First-principles data

formula, symmetry, system, functional, remark, computed bandgap [eV], measured
Co₃Si, No. 225, -, DFT-HSE06, -, 0.0, "Co3Si (phase not stated): band gap 0 eV (metallic, no gap)"
BiLiO₃, No. 161, -, DFT-PBEsol, -, 0.8, BiLiO3 (Pccn): optical gap 1.63 eV (diffuse reflectance)
CuCsSe, No. 194, -, DFT-HSE06, -, 1.4, -
IrCaO₃, No. 182, (0001) in-plane biaxial strain of +0.5%, DFT (LDA), -, 0.0, "unstrained IrCaO3 (post-perovskite, Cmcm): band gap 0.34 eV (resistivity)"
NbAg3, Fm-3m, -, DFT-PBEsol, -, 0.0, -
Nb₂SrO₅, No. 65, -, HISS, -, 0.0, -
In₅Cu₂Ag, No. 8, -, rev-vdW-DF2, -, 0.0, -
Zn₄Ag₃CuLi, No. 44, -, r2SCAN+SOC, -, 0.0, -
rock-salt RbF, -, uniaxially strained by +2% along [110], GW (G₀W₀@PBEsol), -, 9.0, "unstrained RbF (NaCl structure, Fm-3m): band gap 10.3 eV"
Pb₃MgS₃Se, No. 160, -, rMS-RPBEl, -, 0.4, -
Ga₃Pd₄Hf, No. 166, -, PBEsol+SOC, -, 0.0, -
Na2MgGeS4, I-42m, -, BLYP+D3, -, 2.2, -
TiZrLaKO₆, No. 216, -, r2SCANh, -, 3.6, -
Na2CuSnCl6, R3, at 2 GPa, DFT-HSE06, -, 0.0, -
Ga3Al3N5P, Pmm2, -0.5% uniaxial strain along [010], DFT-PBEsol, -, 0.0, -
ordered BBr₁.₅I₁.₅, No. 174, pressure: 1 GPa, GW (G₀W₀@PBEsol), -, 4.4, -
Tl2ZnF4, I4/mmm, -1% biaxial strain in the (001) plane, DFT-HSE06, -, 4.8, -
PtZrSe3Te, Pm, +1.5% uniaxial strain along [001], DFT-HSE06, doubtful, 0.3, -
CdPb₃Te₄, No. 38, -, rev-vdW-DF2, -, 0.3, -
C2HgN2Se2, P21/c, -1% uniaxial strain along [010], HSEsol, -, 3.2, -
Pb₆S₅Se, No. 12, -, DFT-r2SCAN, -, 0.7, -
MoCrO₆, No. 123, -, r2SCAN+rVV10, -, 0.0, -
ZrTeClI, No. 160, -, DFT (LDA), -, 0.5, -
ordered MgGeP₁.₅As₀.₅, No. 5, "ordering with P1 symmetry, 67% of pairs unlike", DFT-PBEsol, -, 1.2, -